| formula | space group | system | method | remark | result | lab value |
|---|---|---|---|---|---|---|
| SrAs2SeS3 | P1, no. 1 | - | PBEsol | doubtful: it relaxed to a cell whose proportions differ from the given one's by over 8% | mean atomic volume 26.4 Å³/atom | - |
| MnInAl | Pmmm | - | HSE06 | - | total magnetic moment per atom 0.00 μ_B/atom | - |
| MgScGe2 | P4/mmm, no. 123 | - | PBEsol | - | density of states within about 0.2 eV of the Fermi energy 0.467 states/eV per atom; G_Hill 28.90 GPa; E_Hill 77.00 GPa; single-crystal elastic constant C11 96.71 GPa; single-crystal elastic constant C12 67.94 GPa; single-crystal elastic constant C13 53.58 GPa | - |
| B2 PdIn | - | ε_biax = +1% in the (111) plane | PET-MAD-S 1.6 (machine-learned potential) | - | E_strain 2.140 meV atom⁻¹; mean in-plane stress (negative in compression) 1.967 GPa | - |
| NaAuC2 | P4/mmm, no. 123 | - | PBEsol+D3(BJ) | - | ΔE_f 0.43 eV per atom | - |
| Ge4AsP3 | I4mm | at 9 GPa | r2SCAN | - | volumetric change -8.717 % | - |
| Ca2Cu2AsBi | Amm2 | - | r2SCAN | - | mean atomic volume 22.4 Å³/atom | - |
| MgGaPd2 | Fm-3m, no. 225 | - | r2SCAN | - | ρ 8.554 g/cm^3; average nearest-neighbor distance 2.684 Å; cell length a 6.200 Å; mean Ga-site bond distance (CN = 8) 2.684 Å | - |
| NbV2S3 | R32, no. 155 | - | r2SCAN | - | density of states within about 0.4 eV of the Fermi energy 0.714 states/eV per atom; excess enthalpy over a mechanical mixture of P-6m2 NbS and P-6m2 VS 24.02 meV atom⁻¹ | - |
| SrMg4S2O3 | Cm, no. 8 | - | LDA | doubtful | harmonic mean of the directional hole effective masses 0.926 m_0 | - |
| Cu2TlAlSeS3 | P1, no. 1 | - | r2SCAN | doubtful: the gap is so narrow that the bands may be inverted | effective mass of electrons 0.09 m_0 | - |
| Ir3Se8 | R-3 | - | r2SCAN+rVV10 | - | calculated band gap E_g 0.00 eV | - |
| InGaPSb | P2221, no. 17 | - | HSE06 | - | calculated band gap E_g 0.45 eV | - |
| B1 zinc oxide | - | - | HSEsol | - | calculated band gap E_g 2.59 eV | ZnO (P63mc): band gap 3.37 eV (powder, 10 K, photoluminescence) |
| L12 Pt3Ni | - | - | EAM (force field) | without LO-TO splitting | top zone-centre optical mode 200 cm⁻¹ | - |
| Rh4Ni | I4/m, no. 87 | - | HSE06 | - | mean atomic volume 13.0 Å³/atom | - |